Compound & Symmetry & Case & Functional & Calculated Eg^dir [eV] & measured \\
\hline
K2CuIn3Se6 & C2/c & - & HSEsol & 1.83 & - \\
KSi2P3 & C2/c & geometry: r2SCAN & r2SCANh & 1.83 & - \\
skutterudite CoP3 & - & - & r2SCANh & 0.51 & - \\
defect chalcopyrite CdGa2S4 & I-4 & - & rev-vdW-DF2 & 2.06 & smallest direct gap = 3.44 eV (optical absorption) \\
cubic SrTiO3 & Pm-3m & - & HSEsol & 3.72 & smallest direct gap = 3.75 eV (cubic perovskite) \\
argyrodite-type Ag7AsS6 & - & - & r2SCAN meta-GGA & 0.81 & - \\
cotunnite-type PbBr2 & Pnma & cell and ions relaxed in r2SCAN+rVV10 & evGW0 & 4.92 & band gap = 4.1 eV (8 K, two-photon excitation spectroscopy) \\
tetragonal BaMoO4 & - & geometry: r2SCAN & G0W0 from r2SCAN & 6.57 & optical gap = 4.5 eV (scheelite, powder, ball-milled 5 h at 500 rpm, crystallite size 24 nm, UV-Vis absorption) \\
Li2PbGeS4 & I-42m & - & SCAN & 2.55 & - \\
Rb2In2(Te4O10)(TeO3)2 & P-1 & - & HSEsol & 4.42 & - \\
WOCl4 & I4 & - & HSEsol & 3.15 & - \\
rock-salt SrSe & Fm-3m & on the r2SCAN+rVV10 structure & QSGW with the vertex & 4.79 & smallest direct gap = 4.47 eV (single crystal, optical spectra) \\
tephroite (Mn2SiO4) & - & - & r2SCAN0 & 5.05 & - \\
ScSI & Pmmn & on the r2SCAN+rVV10 structure & G0W0 from HSE06 & 3.61 & - \\
InPS4 & I-4 & geometry: r2SCAN & evGW0 & 4.32 & band gap = 3.44 eV \\
Ag5IO6 & R-3c & - & HSEsol & 1.20 & band gap = 1.4 eV (optical) \\
MgTe2O5 & Pbcn & - & HSEsol & 3.29 & - \\
rock-salt CrN & - & - & PBE0 & 2.54 & - \\
alpha-Zn3P2 & - & - & revPBE+D3 & 0.38 & band gap = 1.5 eV \\
cubic perovskite CsCaCl3 & Pm-3m & on the r2SCAN+rVV10 structure & LC-ωPBE & 12.41 & - \\
Hg3Se2Br2 & C2/m & - & r2SCAN0 & 3.51 & band gap = 2.22 eV (direct) \\
kagome-staircase Ni3V2O8 & - & - & r2SCAN+rVV10 & 2.10 & band gap = 2.35 eV (Kagome staircase, commensurate antiferromagnetic state, single crystal, 1.6 K, optical absorption) \\
LiNbO3-type LiTaO3 & - & geometry: r2SCAN & an optimally tuned hybrid with spin-orbit coupling & 5.96 & smallest direct gap = 4.9 eV (298 K) \\
rock-salt BaS & Fm-3m & cell and ions relaxed in r2SCAN+rVV10 & r2SCAN0 & 4.15 & smallest direct gap = 3.94 eV (NaCl structure, 2 K, at X) \\
antifluorite K2Te & - & cell and ions relaxed in r2SCAN+rVV10 & CAM-B3LYP & 5.54 & - \\
La2S3 & Pnma & - & HSE06 hybrid DFT & 1.74 & La2S3 (γ, Th3P4-defect structure, I-43d): optical gap = 2.9 eV \\
Cr2SiO4 & Fddd & - & DFT (PBE) & 1.77 & - \\
KAg2SbS4 & I-42m & - & HSE06, corrected for spin-orbit coupling & 2.36 & - \\
wurtz-stannite AgCd2GaS4 & - & - & revPBE+D3 & 1.26 & optical gap = 2.15 eV (orthorhombic, 300 K) \\
CsCl-type CsBr & - & - & SCAN & 5.20 & band gap = 7.3 eV (CsCl type, mostly low-temperature values) \\
macedonite (PbTiO3) & - & geometry: r2SCAN & an optimally tuned hybrid with spin-orbit coupling & 3.90 & - \\
calcite-type GaBO3 & - & - & HSE06+D3 & 6.41 & - \\